Computed values

Task: estimate the DFT (r2SCAN) result for orthorhombic TiHfN in Pmn2_1, #31 (-1.6% uniaxial deformation along [010]).
Answer: volume 13.8 Å³ per atom

Q: What does SevenNet-0 (machine-learned potential) give for tetragonal Al2PtIr in P4/mmm, #123 (biaxial ε_∥ = +1%, (001) plane)?
A: The volume is 14.2 Å³ per atom.

Task: estimate the PET-OMat-S (machine-learned potential) result for monoclinic Zn5Pd5Zr2 in Cm, #8.
Answer: volume 16.4 Å³ per atom

Q: What does DFT (PBEsol) give for rhombohedral GaInPSb in R3m, #160 (+1.5% uniaxial deformation along [0001])?
A: The volume is 27.2 Å³ per atom.

Q: What does SevenNet-0 (machine-learned potential) give for orthorhombic PdRbCsIBr5 in Imm2, #44?
A: The volume is 36.9 Å³ per atom.

Task: estimate the DFT (PBE) result for tetragonal ZnMgO2 in P-4m2, #115 (biaxial ε_∥ = +1.2%, (100) plane).
Answer: volume 12.4 Å³ per atom

Q: What does rev-vdW-DF2 give for monoclinic Ge8SSe7 in Pm, #6 (biaxial ε_∥ = +2.4%, (001) plane)?
A: The volume is 24.2 Å³ per atom.

Task: estimate the revTPSS result for monoclinic Ni3TaGeSi3 in Pm, #6 (biaxial ε_∥ = +0.75%, (001) plane).
Answer: volume 13.2 Å³ per atom

Task: estimate the DFT (PBEsol) result for rhombohedral ZrSnO3 in R3m, #160 (biaxial ε_∥ = -0.5%, (0001) plane).
Answer: volume 14.4 Å³ per atom

Task: estimate the PET-OMat-S (machine-learned potential) result for monoclinic NiPtIr2Si4 in Pm, #6 (-1.2% uniaxial deformation along [100]).
Answer: volume 14.2 Å³ per atom

Task: estimate the MACE-MPA-0 (machine-learned potential) result for monoclinic Zn6CdMgO8 in Cm, #8 (biaxial ε_∥ = +1%, (001) plane).
Answer: volume 13.0 Å³ per atom

Q: What does PBE+D3(BJ) give for trigonal Bi3TeSe2 in P-3m1, #164?
A: The volume is 30.4 Å³ per atom.

Task: estimate the rigid-ion Morse (force field) result for cubic TiBaO3 in Pm-3m, #221 (+3% uniaxial deformation along [111]).
Answer: volume 13.1 Å³ per atom
Experimentally, unstrained TiBaO3 (Pm-3m) has a volume of 12.86 Å³/atom (diffraction).

Q: What does EAM (force field) give for AgCuAl in C2/m (+1.5% biaxial strain in the (001) plane) (remark: doubtful: it relaxed to a cell whose proportions differ from the given one's by over 8%)?
A: The volume is 15.5 Å³ per atom.

Q: What does PET-MAD-S 1.6 (machine-learned potential) give for cubic AlAg2Sc in Fm-3m, #225?
A: The volume is 17.7 Å³ per atom.
As measured, it has a volume of 17.68 Å³/atom (diffraction).

Q: What does DFT (PBEsol) give for GaAl4P5 in Cm (-1% biaxial strain in the (001) plane)?
A: The volume is 20.2 Å³ per atom.